{"formula": "Hg5S2Se2Te", "sg": "R3m", "xc": "r²SCAN", "lowest optical phonon frequency at Γ (imaginary shown as negative) [cm⁻¹]": 13.65}
{"formula": "BeHg3S2Se2", "sg": "Fmm2", "case": "-1% biaxial strain parallel to (001)", "xc": "vdW-DF-cx", "elastic strain energy [meV per atom]": 0.880, "mean biaxial stress (tension positive) [GPa]": -0.558}
{"formula": "HfCo2Au", "sg": "P4/mmm", "xc": "BEEF-vdW", "polycrystalline P-wave velocity [km s⁻¹]": 4.645, "transverse elastic wave velocity in the polycrystal [km s⁻¹]": 2.620, "Debye characteristic temperature from elastic data [K]": 355.3}
{"formula": "In2Ga2P3Sb", "sg": "R3m", "xc": "vdW-DF-C09", "heat of formation [eV atom⁻¹]": -0.16}
{"formula": "ScPtCoIn", "sg": "F-43m", "xc": "HSE06", "V/N [Å³ per atom]": 16.9}
{"formula": "BaIrBr6", "sg": "R-3m", "xc": "SevenNet-0 (machine-learned potential)", "remark": "doubtful: it relaxed to a cell whose proportions differ from the given one's by over 8%", "elastic stiffness c11 [GPa]": 7.46, "elastic stiffness c12 [GPa]": 7.20, "elastic stiffness c13 [GPa]": 13.19, "elastic stiffness c33 [GPa]": 49.47, "elastic stiffness c44 [GPa]": 8.00}
{"formula": "NiCuIn4", "sg": "P4/mmm", "case": "at 3 GPa", "xc": "HSE06", "remark": "without LO-TO splitting", "highest optical phonon frequency at Γ [cm⁻¹]": 202}
{"formula": "BaCa3Pd", "sg": "Pm-3m", "xc": "r²SCAN", "theoretical density [g cm⁻³]": 3.095, "⟨d_NN⟩ [angstrom]": 3.141, "a-axis length [angstrom]": 5.802, "mean Ca-site bond distance (CN = 2) [angstrom]": 2.901}
{"formula": "BiSbO3", "sg": "Pna21", "case": "-3% [100] uniaxial strain", "xc": "GGA-PBEsol", "V/N [Å³ per atom]": 16.9}
{"formula": "Pt5Al", "sg": "P4/mmm", "xc": "HSE06", "elastic stiffness c33 [GPa]": 313.3, "elastic stiffness c44 [GPa]": 71.89, "Poisson's ratio (Voigt–Reuss–Hill average)": 0.408, "polycrystalline P-wave velocity [km s⁻¹]": 4.101, "transverse elastic wave velocity in the polycrystal [km s⁻¹]": 1.616, "Debye characteristic temperature from elastic data [K]": 222.0}
{"formula": "gamma-NaAlO2", "xc": "r²SCAN", "lowest optical phonon frequency at Γ (imaginary shown as negative) [cm⁻¹]": 60.34, "directionally averaged lattice thermal conductivity κ_L at 300 K [W/(m K)]": 5.075, "κ_ph(300 K) perpendicular to the c axis [W/(m K)]": 4.391, "lattice thermal conductivity κ_L along c at 300 K [W/(m K)]": 6.443, "average lattice thermal conductivity of the isotopically pure crystal at 300 K [W/(m K)]": 5.076}
{"formula": "Ba2HfS2Se2", "sg": "I4/mmm", "case": "+2.4% biaxial strain parallel to (001)", "xc": "r²SCAN", "calculated bandgap energy [eV]": 0.99}
{"formula": "CsK3H4", "sg": "I4/mmm", "case": "at 1.5 GPa", "xc": "r²SCAN", "V/N [Å³ per atom]": 23.1}
{"formula": "GaAl4As2Sb3", "sg": "I-4m2", "xc": "PET-OMAD-S (machine-learned potential)", "elastic stiffness c44 [GPa]": 38.80, "Poisson's ratio (Voigt–Reuss–Hill average)": 0.271, "empirically predicted hardness H_V [GPa]": 4.449, "polycrystalline P-wave velocity [km s⁻¹]": 4.649, "transverse elastic wave velocity in the polycrystal [km s⁻¹]": 2.606, "Debye characteristic temperature from elastic data [K]": 289.6}
{"formula": "SrLaAgIn", "sg": "F-43m", "xc": "GGA-PBEsol", "remark": "without LO-TO splitting", "highest optical phonon frequency at Γ [cm⁻¹]": 124}
{"formula": "Cu3Ni3Sn2", "sg": "Fmmm", "case": "+3% biaxial strain parallel to (100)", "xc": "HSE06", "remark": "doubtful", "elastic strain energy [meV per atom]": 1.434}
{"formula": "CaNiMnGe2", "sg": "I-4m2", "xc": "PET-OMat-S (machine-learned potential)", "V/N [Å³ per atom]": 17.2}
{"formula": "K2CdSnS4", "sg": "I-42m", "case": "+0.5% biaxial strain parallel to (110)", "xc": "r²SCAN", "lowest optical phonon frequency at Γ (imaginary shown as negative) [cm⁻¹]": 66.11, "mean clamped-ion dielectric constant": 4.475, "directionally averaged long-wavelength refractive index": 2.115}
{"formula": "NaLiBe2Bi2", "sg": "P-3m1", "xc": "GGA-PBEsol", "remark": "doubtful", "Poisson's ratio (Voigt–Reuss–Hill average)": 0.317}
{"formula": "CdHg4SeTe4", "sg": "R3m", "case": "+4.5% biaxial strain parallel to (11-20)", "xc": "SevenNet-l3i5 (machine-learned potential)", "remark": "without LO-TO splitting", "highest optical phonon frequency at Γ [cm⁻¹]": 152}
{"formula": "TaW6", "sg": "R-3m", "xc": "vdW-DF2", "heat of formation [eV atom⁻¹]": -0.06}
{"formula": "blue gold (AuIn2)", "xc": "GGA-PBEsol", "ρ(300 K) [μΩ-cm]": 7.7, "experimental value": "resistivity 6.3 μΩ cm (273 K)"}
{"formula": "InGa4As3NSb", "sg": "Cm", "xc": "r²SCAN", "heat of formation [eV atom⁻¹]": -0.29}
{"formula": "CsLi2N", "sg": "P1", "xc": "GGA-PBEsol", "hole conductivity effective mass (directional harmonic mean) [m₀]": 1.355}
{"formula": "NaIn2GaI4", "sg": "P2/m", "case": "+0.75% [001] uniaxial strain", "xc": "rev-vdW-DF2", "V/N [Å³ per atom]": 38.6}
{"formula": "D019 Fe3Ga", "sg": "P63/mmc", "xc": "GGA-PBEsol", "V/N [Å³ per atom]": 11.5, "experimental value": "Fe3Ga (Pm-3m): volume 12.67 Å³/atom (diffraction)"}
{"formula": "Cs3KRb2Au3Cl3", "sg": "Cm", "xc": "HSE06", "calculated bandgap energy [eV]": 3.30}
{"formula": "1T-HfSe2", "sg": "P-3m1", "case": "at 1.5 GPa", "xc": "rev-vdW-DF2", "remark": "without LO-TO splitting", "highest optical phonon frequency at Γ [cm⁻¹]": 218}
{"formula": "Ga2AlN3", "sg": "P-3m1", "xc": "GGA-PBEsol", "lowest optical phonon frequency at Γ (imaginary shown as negative) [cm⁻¹]": 139.6, "directionally averaged lattice thermal conductivity κ_L at 300 K [W/(m K)]": 11.70, "κ_ph(300 K) perpendicular to the c axis [W/(m K)]": 11.97, "lattice thermal conductivity κ_L along c at 300 K [W/(m K)]": 11.18, "average lattice thermal conductivity of the isotopically pure crystal at 300 K [W/(m K)]": 11.76}
{"formula": "Cd3Hg3Se2Te4", "sg": "Cm", "case": "-1.2% [010] uniaxial strain", "xc": "CAM-B3LYP", "calculated minimum vertical band gap [eV]": 2.998}
{"formula": "Sn2Pb2SSe3", "sg": "R3m", "xc": "AM05", "remark": "doubtful: it includes the strain energy of another functional's geometry", "heat of formation [eV atom⁻¹]": -0.52}
{"formula": "YPdZn2Al", "sg": "Imm2", "xc": "HSEsol", "Debye characteristic temperature from elastic data [K]": 269.9}